DFT results

Formula; Symmetry; System; Method; Remark; Result; measured
trigonal ordered Ga0.625Al0.375N; P3m1; -; PET-OMAD-S (machine-learned potential); -; formation enthalpy -0.94 eV atom⁻¹; -
orthorhombic Zr4C3O; Cmmm; -; r²SCAN; -; electronic DOS in a window of about ±0.2 eV centered on the Fermi energy 0.234 states/eV per atom; -
SrP4; P21/c; -; PET-OMAD-S (machine-learned potential); -; lowest Γ-point phonon frequency excluding acoustic modes (imaginary reported as negative) 39.96 cm⁻¹; -
tetragonal indium monoantimonide; P4/nmm; -; r²SCAN+D3(BJ); -; electronic DOS in a window of about ±0.2 eV centered on the Fermi energy 0.261 states/eV per atom; -
rhombohedral BaB2PbO6; R-3; +3% biaxial strain in the (10-10) plane; GGA-PBEsol; -; volume per atom 14.1 Å³ per atom; -
tetragonal Rb2FeBr4; I4/mmm; -; GGA-PBEsol; not the ground state; volume per atom 31.7 Å³ per atom; -
rhombohedral Na2SnTeO6; R3; -; GGA-PBEsol; without LO-TO splitting; ω_max(Γ) 651 cm⁻¹; -
tetragonal WIr2Ni; P4/mmm; -; HSE06; -; B0 344 GPa; -
tetragonal CsRbGeCl4; I4mm; -1% uniaxial strain along [110]; HSE06; -; volume per atom 33.5 Å³ per atom; -
CaLaAu4; Imm2; -; HISS; -; calculated E_gap 0.00 eV; -
orthorhombic bismuth orthophosphate; Cmcm; -; SevenNet-l3i5 (machine-learned potential); -; volume per atom 13.8 Å³ per atom; BiPO4 (P21/m): volume = 13.44 Å³/atom (diffraction)
monoclinic Ba5SrSe2Te4; C2/m; -; GGA-PBEsol; -; formation enthalpy -1.86 eV atom⁻¹; -